First-principles data

r²SCAN+U+rVV10 run on monoclinic V2AlF12 (P21, monoclinic) (remark: the magnetic order is undecided) finished: largest atomic moment = 0.41 μB, magnetisation = 0.07 T, size of the spin polarisation at Fermi level = 100 %, lead of parallel spins over the best other order = 0.0 meV per magnetic atom
DFT-r2SCAN run on orthorhombic CrGaSiO5 (Pnma, orthorhombic) finished: largest atomic moment = 2.39 μB, magnetisation = 0.00 T, lead of parallel spins over the best other order = -8 meV per magnetic atom
r²SCAN+U run on triclinic Cs4Mo4NS8O31 (P1, triclinic) (remark: the magnetic order is undecided) finished: largest atomic moment = 1.80 μB, magnetisation = 0.17 T, lead of parallel spins over the best other order = 0.0 meV per magnetic atom
DFT-HSE06 run on triclinic BiMn3IO24Se7 (P1, triclinic) (remark: the magnetic order is undecided) finished: largest atomic moment = 2.61 μB, magnetisation = 0.06 T
DFT-r2SCAN run on AgCu6O8 (Pmn21) (remark: the magnetic order is undecided) finished: largest atomic moment = 0.54 μB, magnetisation = 0.00 T, size of the spin polarisation at Fermi level = 0.00 %
r²SCAN+U run on PrCrO3 (Pnma) (remark: 4f moments left out) finished: largest atomic moment = 2.38 μB, magnetisation = 0.00 T, lead of parallel spins over the best other order = -53 meV per magnetic atom; vs experiment: ordered moment = 2.34 μB (for Cr, at 10 K, by neutron diffraction, on a powder)
r²SCAN+rVV10 run on orthorhombic Ag2Y5Sb2 (Cmce, orthorhombic) (remark: the magnetic order is undecided) finished: largest atomic moment = 0.17 μB, magnetisation = 0.10 T, size of the spin polarisation at Fermi level = 15 %, lead of parallel spins over the best other order = 1 meV per magnetic atom
DFT-r2SCAN run on tetragonal Cu6KO8 (P42/nmc, tetragonal) (remark: the magnetic order is undecided) finished: largest atomic moment = 0.42 μB, magnetisation = 0.00 T, size of the spin polarisation at Fermi level = 0.00 %, lead of parallel spins over the best other order = -1 meV per magnetic atom